Simulation summary

crystal & space group & case & method & remark & result & expt. \\
\hline
ordered Ge1.5Sn0.5SiN4 & R-3m, no. 166 & - & PBE & - & elastic constant C33 493.8 GPa; elastic constant C44 154.6 GPa; highest zone-centre vibration of the computed cell 813.9 cm⁻¹; energy of mixing from Ge3Si3N8 and Ge3Sn3N8 in the R-3m structure 84.32 meV/atom; Poisson's ratio (Hill average) 0.202; Vickers hardness (empirical estimate) 25.35 GPa & - \\
ordered TiSi0.5Ge0.5 & P-6m2, no. 187 & - & PBEsol & - & lattice constant a 3.476 Å; lattice constant c 6.466 Å & - \\
GaAl2F9 & Cmmm, no. 65 & S substituting for F (S_F) (site 4 of 4), 1 in every 18 substituted & rSCAN & - & net spin moment of the cell 1 μB; largest spin moment on one atom 0.566 μB & - \\
ordered Sn0.375Si0.625 & P1, no. 1 & As substituting for Si (As_Si) (site 4 of 5), 1 in every 20 substituted & PBEsol & - & density of states within about 0.4 eV of the Fermi level 0.214 states/eV per atom & - \\
ordered CdS0.5Se0.5(11-20) & R-3m, no. 166 & thickness t = 4.0 Å & LDA & - & ionization potential 5.6 eV & - \\
BiSb3Se2Te4 & Cm & sheet, 1 layer & PBE+D3(BJ) & - & calculated smallest direct gap 1.006 eV & - \\
Mn5Si3-type Y5Si3 & - & Ge substituting for Si (Ge_Si), 1 in every 12 substituted & rev-vdW-DF2 & - & density of states within about 0.4 eV of the Fermi level 0.658 states/eV per atom & - \\
Cd3PbSn2S6 & Pm, no. 6 & - & LDA & doubtful: it includes the strain energy of another functional's geometry & formation energy -0.5 eV/atom & - \\
BN(110) & F-43m, no. 216 & thickness t = 5.1 Å & PBE & - & ionization potential 6.5 eV & - \\
IrPtGeSi & Pmc21 & (010) surface, 6.1 Å film & PBEsol & - & work function 4.9 eV & - \\
Ta2O2F3 & C2/c, no. 15 & Sb substituting for Ta (Sb_Ta), 1 in every 8 substituted & r2SCAN & doubtful: it includes the strain energy of another functional's geometry & substitution energy 2.9 eV & - \\
PtCu3(111) & Pm-3m, no. 221 & thickness t = 8.6 Å & PBEsol & doubtful: it includes the strain energy of another functional's geometry & surface energy 1.7 J/m2 & - \\
ordered Mg0.5Zn0.5O & Pm, no. 6 & Cu substituting for Mg (Cu_Mg) (site 3 of 3), 1 in every 6 substituted & PBEsol & - & substitution energy 5.0 eV & - \\
ordered Sn0.5Ge0.5S0.75Te0.25 & Pm, no. 6 & - & rev-vdW-DF2 & doubtful & electron effective mass 0.35 m_e & - \\
BaTiO3 & Pm-3m & V substituting for Ti, 25% V & LDA & doubtful: the moment doesn't fit the electron count, so bands are partly filled on this k-mesh & net spin moment of the cell 0.624 μB; largest spin moment on one atom 0.399 μB & - \\
NbW2MoS8 & Pmm2 & - & PBE+D3(BJ) & - & density of states within about 0.4 eV of the Fermi level 0.240 states/eV per atom & - \\
Mo6InAs & Pm-3, no. 200 & - & PBEsol & - & density of states within about 0.4 eV of the Fermi level 0.524 states/eV per atom & - \\
ordered PdTe1.25Se0.75 & R3, no. 146 & - & r2SCAN & - & volume 23 Å³/atom & - \\
Ga2AlAsSb2(100) & I-4m2, no. 119 & thickness t = 10.7 Å & PBE+D3(BJ) & - & work function 4.3 eV & - \\
NaCl-type CaSe(001) & - & thickness t = 11.8 Å & r2SCAN & - & surface energy 0.4 J/m2 & - \\
WMo3Te8 & Imm2 & neutral Mo vacancy (site 1 of 2), 24-atom cell, from the pure elements & rev-vdW-DF2 & - & formation energy 2.9 eV & - \\
BaPb3(0001) & R-3m, no. 166 & thickness t = 22.6 Å & r2SCAN & - & work function 3.1 eV & - \\
NbWMo2S8 & P1, no. 1 & neutral S-site vacancy (V_S) (site 6 of 8), 24-atom cell, μi = μi(pure element) & LDA & doubtful: it includes the strain energy of another functional's geometry & formation energy 3.4 eV & - \\
AlN & F-43m & (110) surface, 6.2 Å film & PBE0@PBE & - & calculated smallest direct gap 4.712 eV & AlN (F-43m): smallest direct gap 5.93 eV (film, spectroscopic ellipsometry) \\
ordered Ge0.5SiSn0.5C(11-20) & P3m1, no. 156 & thickness t = 3.5 Å & PBE+D3(BJ) & - & electron affinity 4.2 eV & - \\
ordered Sn0.125Si0.875 & P-43m, no. 215 & - & PBE & - & density 2.956 g/cm³; mean distance to the nearest neighbour 2.415 Å; lattice constant a 5.616 Å; mean distance from Si to its 4 nearest neighbours 2.418 Å; mean distance from Sn to its 4 nearest neighbours 2.547 Å & - \\
2H-TaS2 & P6_3/mmc, no. 194 & two-dimensional crystal, 5-layer slab & PBE & - & work function 6.0 eV & TaS2 (P63/mmc): work function 5.6 eV \\
Ga3Te2Se & - & neutral Ga vacancy (site 6 of 6) in a sheet, 36-atom cell, from the pure elements & PBEsol & - & formation energy 2.7 eV & - \\
fluorite-type NiSi2(111) & - & thickness t = 15.7 Å & r2SCAN & - & work function 4.7 eV & NiSi2 (Fm-3m): work function 5.03 eV \\
MgZr3 & Pm-3m & (111) surface, 10.2 Å film & PBE & - & calculated band gap 0.0 eV & - \\
CoNiCd2Sb8 & P-1, no. 2 & - & WC & - & density of states within about 0.4 eV of the Fermi level 0.580 states/eV per atom; energy of mixing from NiCdSb4 and CoCdSb4 in the P21/c structure -0.048 meV/atom & - \\
MoSSe & - & two-dimensional crystal & PBEsol & doubtful & ionization potential 6.1 eV & - \\